Calculations on orthorhombic O6SiW2 in #62 with r2SCAN yield a formation energy per atom of -2.28 eV per atom.
With r2SCAN+rVV10, we obtain for triclinic GeO7Ru2 in #2 (remark: the magnetic order is undecided) a maximum magnetic moment on an individual atom of 1.00 Bohr magnetons, a saturation magnetization of 0.24 T and an unsigned degree of spin polarisation at EF of 54 %.
Calculations on trigonal LiN2ScZn in #156 with AFQMC on cohesion (with the RPA's size correction) yield an atomisation energy per atom calculated with AFQMC of 4.35 eV per atom and a correlation share of E_coh of 46 %.
Calculations on orthorhombic CaO2P2Si2 in #43 with diffusion Monte Carlo on cohesion (with LDA's fixed nodes, against r2SCAN) yield a DMC correction to the cohesive energy of -0.10 eV per atom.
When CsGeI3 (R3m) is measured, the band gap is 1.74 eV (300 K, band-edge photoluminescence peak). With HSE06, we obtain for rhombohedral perovskite caesium germanium iodide a calculated Eg^dir of 1.41 eV.
With r2SCAN+U, we obtain for orthorhombic CaFeO4Sc in #26 a maximum magnetic moment on an individual atom of 3.98 Bohr magnetons, a saturation magnetization of 0.00 T and an E(lowest non-FM order) − E(FM) of -83 meV per magnetic atom.
Calculations on trigonal PtSe3W in #149 with r2SCAN+rVV10 yield a formation energy per atom of -0.48 eV per atom.
With r2SCAN, we obtain for orthorhombic CaNb3O6 in #71 a bulk modulus K of 184 GPa.
With r2SCAN+rVV10, we obtain for monoclinic As4GaInMn3 in #6 a formation energy per atom of -0.37 eV per atom.
Calculations on monoclinic Br4Cl2K2Mn in #12 with r2SCAN+U+rVV10 yield a formation energy per atom of -1.40 eV per atom.
Calculations on orthorhombic O4Ra2Ti in #62 with HSE06 yield a calculated band-gap energy of 5.32 eV.
With r2SCAN+U, we obtain for orthorhombic Cu3O2 in #65 a shear modulus of 12 GPa and an elastic modulus (E) of 34 GPa.